{"formula": "ZrW2C2", "sg": "Immm", "xc": "AM05", "formation energy [eV atom⁻¹]": -0.32}
{"formula": "NaAuSe", "sg": "P63/mmc", "xc": "PBEsol", "elastic stiffness c44 [GPa]": 8.21, "Poisson's ratio (Hill)": 0.375, "longitudinal sound velocity v_l (polycrystalline) [km/s]": 2.789, "aggregate shear-wave velocity V_S [km/s]": 1.248, "θ_D from the mean sound velocity [K]": 148.3}
{"formula": "Rb2Sc2Bi2Te", "sg": "I4/mmm", "xc": "r²SCAN", "formation energy [eV atom⁻¹]": -0.77}
{"formula": "VMoSi3C5", "sg": "P3m1", "xc": "PET-MAD-S 1.6 (machine-learned potential)", "remark": "without LO-TO splitting", "highest phonon wavenumber at q = 0 (without LO–TO splitting) [cm^-1]": 842}
{"formula": "Ba2PbS3", "sg": "P-3m1", "case": "P3m1 order with 17% unlike pairs", "xc": "r²SCAN", "formation energy [eV atom⁻¹]": -1.83}
{"formula": "Ti2TaMoGeSi", "sg": "Pm", "xc": "MS0", "electronic density of states near the Fermi level (within about 0.4 eV) [states/eV per atom]": 0.640}
{"formula": "GaBi5", "sg": "C2/c", "case": "external pressure of 6 GPa", "xc": "HSE06+D3(BJ)", "theoretical band gap [eV]": 0.00}
{"formula": "C17H10N5O8Se4", "sg": "P-1", "xc": "rVV10", "remark": "doubtful", "average electron effective mass [m_e]": 5.97}
{"formula": "RnF3", "sg": "P21/c", "case": "lattice fixed to that of XeF3", "xc": "rVV10", "average electron effective mass [m_e]": 1.28}
{"formula": "cobalt", "sg": "Fm-3m", "case": "-3% uniaxial deformation along [001], cell otherwise fixed", "xc": "PBEsol", "electronic density of states near the Fermi level (within about 0.2 eV) [states/eV per atom]": 1.116, "Fermi velocity averaged over the Fermi surface [10⁵ m/s]": 3.805, "spin polarization near the Fermi level [%]": -71.73, "highest spin magnetic moment among all atomic sites [μB]": 1.646, "σ (uniaxial, tension positive) [GPa]": -9.909, "experiment": "Co (cubic close-packed (fcc), nanocrystalline, Fm-3m): ordered moment 1.8 μB (film, 21.6 nm, for Co, 300 K, SQUID magnetometry)"}
{"formula": "Mn6PtAl", "sg": "Pm-3", "xc": "PBEsol", "volume per atom [Å3/atom]": 11.4}
{"formula": "BaPbTi2O6", "sg": "Pmm2", "xc": "r²SCAN", "remark": "doubtful", "hole effective mass m_h* harmonically averaged over directions [m_e]": 0.934}
{"formula": "FeCoPtNi", "sg": "P2/m", "xc": "EAM (force field)", "remark": "without LO-TO splitting", "highest phonon wavenumber at q = 0 (without LO–TO splitting) [cm^-1]": 290}
{"formula": "LaIrPdSb2", "sg": "P4/nmm", "xc": "r²SCAN", "density [g/cm3]": 10.10, "average nearest-neighbour interatomic distance [angstrom]": 2.797, "a-axis length [angstrom]": 4.633, "cell length c [angstrom]": 10.44, "average of the 5 shortest interatomic distances from the Ir site [angstrom]": 2.613}
{"formula": "YHfTaO6", "sg": "P-31c", "xc": "SevenNet-l3i5 (machine-learned potential)", "elastic stiffness c44 [GPa]": 74.13, "Poisson's ratio (Hill)": 0.291, "longitudinal sound velocity v_l (polycrystalline) [km/s]": 5.700, "aggregate shear-wave velocity V_S [km/s]": 3.095, "θ_D from the mean sound velocity [K]": 432.3}
{"formula": "1T-HfS2", "sg": "P-3m1", "xc": "GW (G₀W₀@HSE06)", "theoretical band gap [eV]": 2.30, "experiment": "band gap 1.96 eV"}